Computed values

| Formula | Symmetry | Case | expt. | Theory | Result |
|---|---|---|---|---|---|
| bismuth disulfide | C2/m | uniaxial strain ε = +1.6% along [001] | BiS2 (monoclinic high-pressure phase, C2/m): band gap = 1.1 eV (powder, UV-Vis-NIR spectroscopy) | evGW0@r²SCAN | computed energy gap 1.65 eV |
| In4AsSb3 | R3m | - | - | PBEsol | electronic density of states near the Fermi level (within about 0.2 eV) 0.047 states/eV per atom |
| Nb₂Pd₄InGa intermetallic | Pmmm | - | - | HSE06 | computed energy gap 0.00 eV |
| T′-lanthanum copper oxide | - | - | - | MS2 | electronic density of states near the Fermi level (within about 0.2 eV) 0.106 states/eV per atom |